DFT results

When Ti2CN in P4/mmm (in the Zr2CN lattice) is calculated with LDA, the computed band gap is 0.00 eV.
In experiments on unstrained AlAs (cubic, F-43m), the band gap is 2.16 eV (indirect). When zinc-blende AlAs in F-43m (+1.6% biaxial strain in the (111) plane, other dimensions held) is calculated with PBEsol, the computed band gap is 1.31 eV.
When ZrSiC2 in P3m1 is calculated with PBEsol, the computed band gap is 0.85 eV.
Experiment gives Si (P63/mmc) a band gap of 1.2 eV (4-layer polytype, optical transmission). We ran PBE0@PBE on hexagonal diamond Si in P63/mmc and found that its computed band gap is 1.58 eV.